Computed values

- Y₂InN₃ (P-3m1): PBE conduction-band effective mass 0.43 mₑ
- CaMg₂As₂ (P-3m1): PBEsol+D3(BJ) conduction-band effective mass 0.36 mₑ
- hexagonal La2O3 (P-3m1), -3.6% uniaxial strain along [0001], other dimensions held: LDA conduction-band effective mass 1.20 mₑ
- fluorite CdF₂ (Fm-3m), 10 GPa: WC conduction-band effective mass 0.37 mₑ [experiment: CdF2 (Fm-3m) at ambient pressure: electron mass = 0.4 m_e]
- KCuTe (P4/nmm): r2SCAN+D3(BJ) conduction-band effective mass 0.32 mₑ
- NaCl-type CaS, +1% uniaxial deformation along [001]: r2SCAN+rVV10 (remark: doubtful) conduction-band effective mass 0.42 mₑ
- rock-salt MgSe: WC conduction-band effective mass 0.29 mₑ
- wurtzite BP, 4 GPa: PBE+D3 conduction-band effective mass 0.34 mₑ [experiment: BP (zincblende, F-43m) at ambient pressure: electron mass = 0.67 m_e (300 K)]
- NaNCO (R3m), +2% equibiaxial strain in (0001), other strain components zero: PBEsol conduction-band effective mass 0.66 mₑ
- cubic perovskite CsCdF3 (Pm-3m): optB88-vdW conduction-band effective mass 0.41 mₑ
- diamond (C), +1.6% uniaxial deformation along [001]: PBE conduction-band effective mass 0.40 mₑ [experiment: unstrained C (diamond, Fd-3m): electron mass = 0.386 m_e (single crystal, conductivity, time-resolved cyclotron resonance)]
- HfNiGe (F-43m), -3.6% equibiaxial strain in (001), other strain components zero: LDA (VWN) (remark: doubtful) conduction-band effective mass 0.62 mₑ
- zinc-blende CdSe (F-43m), -0.8% uniaxial strain along [001]: PW91 conduction-band effective mass 0.05 mₑ [experiment: CdSe (F-43m): electron mass = 0.119 m_e (film, doped, 10.5 nm, 4.2 K, cyclotron resonance)]
- double perovskite Ba₂MgWO₆ (Fm-3m): LDA conduction-band effective mass 1.00 mₑ
- zinc-blende SiGe (F-43m), -1.5% equibiaxial strain in (001), other strain components zero: PBEsol conduction-band effective mass 0.26 mₑ
- hexagonal La2O2S (P-3m1), +4.5% biaxial strain in the (0001) plane, other dimensions held: PBE conduction-band effective mass 1.09 mₑ
- sphalerite-type CdTe, under biaxial strain of +0.5% in the (001) plane: LDA conduction-band effective mass 0.05 mₑ [experiment: unstrained CdTe (F-43m): electron mass = 0.11 m_e (298 K)]
- cubic perovskite CsCdBr3 (Pm-3m): SCAN conduction-band effective mass 0.19 mₑ
- Li2O (Fm-3m): PBE conduction-band effective mass 0.52 mₑ
- YGaN₂ (P-4m2), under biaxial strain of -0.75% in the (110) plane: PW91 conduction-band effective mass 0.22 mₑ
- MgO (Fm-3m): PBEsol conduction-band effective mass 0.34 mₑ
- CsAu₃Se₂ (P-3m1): PBEsol conduction-band effective mass 0.35 mₑ
- wurtzite MgTe (P63mc): GLLB-SC conduction-band effective mass 0.21 mₑ
- B₂AsSb (R3m): LDA conduction-band effective mass 0.30 mₑ
- Rb₄Br₃F (Pm-3m): PBEsol conduction-band effective mass 0.40 mₑ
- B4PAsSb2 (I-42m): PBEsol conduction-band effective mass 0.30 mₑ
- Zn₄TeSe₃ (P-43m): PBEsol conduction-band effective mass 0.09 mₑ
- B₃NP₂ (Imm2): PBEsol conduction-band effective mass 0.38 mₑ
- B2PSb (P-4m2), at 8 GPa: PBEsol conduction-band effective mass 0.30 mₑ
- calcite CaCO₃ (R-3c), -1.5% uniaxial deformation along [0001]: PBEsol conduction-band effective mass 1.76 mₑ
- Ca₃NSb (Pm-3m): r2SCAN+rVV10 conduction-band effective mass 0.20 mₑ
- InAlP₂ (P-4m2), at the lattice parameters of GaAlP₂: LDA conduction-band effective mass 0.32 mₑ